Computed values

crystal  space group  experiment  functional  result
MgTiNi2Sb2  P-4m2  MgTiNi2Sb2 (alloy, F-43m): band gap = 0.22 eV (thermal activation of electrical conductivity)  DFT (PBE)  theoretical band gap 0.3 eV
hexagonal Gd2O3  P-3m1, trigonal  Gd2O3 (Ia-3): volume = 15.70 Å³/atom (diffraction)  DFT (r2SCAN)  cell volume per atom 14 Å3/atom
Ca2PdAg  Fm-3m, cubic  -  DFT (PBE)  ρ 5.12 g/cm³; energy relative to competing phases 12 meV/atom; cohesive energy per atom 3.02 eV per atom; DOS at EF 0.43 per eV per atom
SbAs2S3I3  P21, monoclinic  -  r2SCAN+D4  enthalpy of formation -0.2 eV per atom
LiV3N4  Pnnm, orthorhombic  -  DFT (r2SCAN)  G-modulus 195 GPa; elastic modulus 475 GPa
Rh2NbIn  Fm-3m  -  DFT (PBE)  cell volume per atom 17 Å3/atom
double perovskite Cs2BiCuCl6  -  -  HSE06 with spin-orbit coupling  Eg,dir − Eg (HSE06+SOC) 0.55 eV; HSE06 band gap reduction due to spin-orbit coupling 0.55 eV
CsCoO2  Pna21, orthorhombic  CsCoO2 (Cmce): ordered moment = 2.628 μB (for Co, 300 K, neutron powder diffraction)  r2SCAN+U  largest atom-resolved magnetic moment 2.68 μ_B; magnetic polarization J 0.00 T; magnetic energy difference ΔE = E_other − EFM (lowest-energy other order) -277 meV per magnetic atom
SrMg4SiSb2  R-3m, rhombohedral  -  hybrid DFT (HSE06)  theoretical lowest direct bandgap 1.72 eV
perovskite PrTiO3  -  -  DFT (PBE)  ρ 6.31 g/cm³; energy relative to competing phases 29 meV/atom; DOS at EF 0.44 per eV per atom
AgTa2F12  P-1  -  DFT (PBE)  enthalpy of formation -2.8 eV per atom
2H-BaMnO3  P63/mmc, hexagonal  -  r2SCAN+rVV10  net magnetic moment μ 0.0 μB/atom
Ta5GaB2  I4/mcm, tetragonal  -  DFT (PBE)  theoretical band gap 0.0 eV
UBC  Cmcm  -  DFT (r2SCAN)  enthalpy of formation -0.5 eV per atom
La5Ru2Sn  I4/mcm, tetragonal  -  DFT (PBE)  ρ 7.27 g/cm³; energy relative to competing phases -30 meV/atom; cohesive energy per atom 5.16 eV per atom; DOS at EF 1.11 per eV per atom
K2Fe2O5  C2/m, monoclinic  -  DFT (r2SCAN)  largest atom-resolved magnetic moment 2.69 μ_B; magnetic polarization J 0.00 T; magnetic energy difference ΔE = E_other − EFM (lowest-energy other order) -177 meV per magnetic atom
KSi2O3N  P21, monoclinic  -  DFT (r2SCAN)  ρ 2.54 g/cm³; energy relative to competing phases -6 meV/atom; cohesive energy per atom 5.77 eV per atom
minrecordite (CaZn(CO3)2)  -  -  hybrid DFT (HSE06)  theoretical lowest direct bandgap 7.14 eV
CoRuO4  I41md, tetragonal  -  DFT (r2SCAN)  ρ 6.54 g/cm³; cohesive energy per atom 4.91 eV per atom; DOS at EF 0.36 per eV per atom
Li6Cd3As4  P-42m, tetragonal  -  DFT (r2SCAN)  cell volume per atom 19 Å3/atom
LiNiO2  P21/c, monoclinic  LiNiO2 (R-3m): formation enthalpy = -593.2 kJ/mol (powder, 298 K, high-temperature oxide melt drop solution calorimetry)  r2SCAN+U  enthalpy of formation -1.5 eV per atom
Ga4SiTe4  I-4, tetragonal  -  DFT (r2SCAN)  net magnetic moment μ 0.0 μB/atom
MnCrCl6  C2, monoclinic  -  r2SCAN+U  theoretical band gap 0.7 eV
Zr2Co2In  P4/mbm, tetragonal  -  DFT (r2SCAN)  largest atom-resolved magnetic moment 1.40 μ_B; magnetic polarization J 0.00 T; Fermi-level spin polarization magnitude 0.0 %; magnetic energy difference ΔE = E_other − EFM (lowest-energy other order) -32 meV per magnetic atom
K2Ag3Pb2O6  P-31m, trigonal  -  DFT (r2SCAN)  enthalpy of formation -0.9 eV per atom
TaOF3  P21, monoclinic  -  hybrid DFT (HSE06)  theoretical lowest direct bandgap 6.14 eV
SCl2  P21, monoclinic  -  r2SCAN+rVV10  net magnetic moment μ 0.0 μB/atom
Li2VTe2O9  P-1  -  r2SCAN+U  ρ 4.59 g/cm³; energy relative to competing phases 22 meV/atom
CsPdCl3  P63/mmc, hexagonal  -  r2SCAN+rVV10  largest atom-resolved magnetic moment 1.19 μ_B; magnetic polarization J 0.00 T; magnetic energy difference ΔE = E_other − EFM (lowest-energy other order) -34 meV per magnetic atom
ThTaO4Cl  P21/m, monoclinic  -  hybrid DFT (HSE06)  theoretical lowest direct bandgap 5.44 eV
MnO  I-4m2, tetragonal  MnO (NaCl type, Fm-3m): cohesive energy = 218.6 kcal/mol; MnO (manganosite, cubic, Fm-3m): density = 5.37 g/cm³  DFT (r2SCAN)  ρ 4.61 g/cm³; cohesive energy per atom 4.95 eV per atom
BeInAlTe4  I-4  -  HSEsol  cell volume per atom 30 Å3/atom